When tetragonal InLaSrO4 [No. 107] is calculated with GGA-PBEsol, the effective mass of electrons is 0.70 mₑ.
We ran r2SCAN meta-GGA on tetragonal PtMn3O [No. 115] (+1.6% strain along [110], no Poisson relaxation) and found that its magnetic moment is 0.0 μ_B/atom.
We ran MACE-MPA-0 (machine-learned potential) on trigonal MoCrN2 [No. 164] ((0001) plane strained biaxially by +2%) and found that its atomic volume is 9 Å3/atom.
When trigonal titanium(IV) sulfide [No. 164] ((0001) plane strained biaxially by -2.4%) is calculated with GFN1-xTB (tight binding) (remark: doubtful: it relaxed to a cell whose proportions differ from the given one's by over 8%), the density of states within about 0.2 eV of the Fermi energy is 0.283 states/eV per atom, the mean magnitude of the group velocity on the Fermi surface is 1.076 10⁵ m/s, the strain energy is 7.714 meV per atom and the mean in-plane normal stress in the tension-positive convention is -3.287 GPa.
When Pt2Ni2GeSi3 [Pm] (+0.8% biaxial strain in the (001) plane) is calculated with r2SCAN meta-GGA, the calculated E_gap is 0.0 eV.
We ran GGA-PBE on rhombohedral Hf2TaZrN4 [No. 166] (at the lattice parameters of ZrTaNb2N4) and found that its density of states within about 0.2 eV of the Fermi energy is 0.339 states/eV per atom.
When monoclinic Pb4C3Ge [No. 8] is calculated with r2SCAN meta-GGA (remark: doubtful: it includes the strain energy of another functional's geometry), the E_f is 0.8 eV atom⁻¹.
We ran HSE06 hybrid DFT on orthorhombic GeSiO4 [No. 65] (at the lattice parameters of SnSiO4) and found that its calculated E_gap is 2.6 eV.
Experiment gives MoSSe (Janus 1H monolayer, P3m1) an optical gap of 1.75 eV (monolayer, 77 K, photoluminescence). We ran HSE06@PBE on hexagonal MoSSe [No. 186] ((0001) plane strained biaxially by +2.25%) and found that its calculated E_gap is 1.1 eV.
We ran r2SCAN meta-GGA on Bi2P2S3 [R-3m] (remark: doubtful: it includes the strain energy of another functional's geometry) and found that its E_f is 0.2 eV atom⁻¹.
We ran SevenNet-l3i5 (machine-learned potential) on tetragonal W2GeSiO8 [No. 82] and found that its elastic stiffness coefficient c44 is 61.70 GPa, its polycrystalline Poisson's ratio ν (Hill average) is 0.372, its longitudinal wave velocity of the polycrystalline aggregate is 6.432 km/s, its shear sound speed (polycrystalline) is 2.903 km/s and its Θ_D (elastic) is 448.5 K.
We ran DFT-LDA on triclinic LaB2O4Cl [No. 2] (P = 4 GPa) and found that its calculated minimum direct band gap is 5.041 eV.
We ran optB88-vdW on Al3Sb2Bi [I-4m2] (remark: without LO-TO splitting) and found that its highest optical phonon frequency at Γ is 319 1/cm.
We ran PET-OMat-S (machine-learned potential) on trigonal AlInNSb [No. 156] and found that its E_f is 0.0 eV atom⁻¹.
When rhombohedral ScYB2S6 [No. 148] is calculated with r2SCAN meta-GGA, the E_f is -1.3 eV atom⁻¹.
As measured, unstrained MoN (P63mc) has a band gap of 0 eV (a metal, no gap). When δ-molybdenum mononitride [No. 186] ((0001) plane strained biaxially by -1%) is calculated with BLYP, the calculated E_gap is 0.0 eV.
We ran GGA-PBEsol on tetragonal NbTiSr2O6 [No. 87] and found that its atomic volume is 12 Å3/atom.
We ran optB88-vdW on CsSbP2O8 [P-3] (+1.6% uniaxial strain along [0001], other dimensions held) and found that its effective mass of electrons is 1.15 mₑ.
When trigonal Ga3InCu4O8 [No. 164] is calculated with DFT-LDA, the E_f is -1.4 eV atom⁻¹.
When ZrTi3Si2Ge2 [Pm] (-0.5% biaxial strain in the (001) plane) is calculated with r2SCAN meta-GGA, the lattice parameter along the a axis is 5.135 angstrom, the cell length b is 3.652 angstrom, the length of lattice vector c is 7.308 angstrom, the density is 5.647 g/cm³, the nearest-neighbor distance averaged over all atoms is 2.531 angstrom and the distance from germanium to the closest atom in its first coordination shell is 2.457 angstrom.
We ran MACE-MPA-0 (machine-learned potential) on Mn2Fe4CdSn [R-3m] and found that its elastic stiffness coefficient c44 is 35.77 GPa, its polycrystalline Poisson's ratio ν (Hill average) is 0.349, its longitudinal wave velocity of the polycrystalline aggregate is 4.493 km/s, its shear sound speed (polycrystalline) is 2.165 km/s and its Θ_D (elastic) is 301.5 K.
We ran GGA-PBE on monoclinic Sc2GeSnO7 [No. 8] (remark: without LO-TO splitting) and found that its highest optical phonon frequency at Γ is 903 1/cm.
When a nanosheet of molybdenum ditelluride is calculated with GGA-PBE, the CBM depth below vacuum is 3.8 eV.
We ran SevenNet-l3i5 (machine-learned potential) on cubic Ni5Ti3 [No. 229] and found that its elastic stiffness coefficient c11 is 161.6 GPa, its elastic stiffness coefficient c12 is 166.3 GPa and its elastic stiffness coefficient c44 is 80.39 GPa.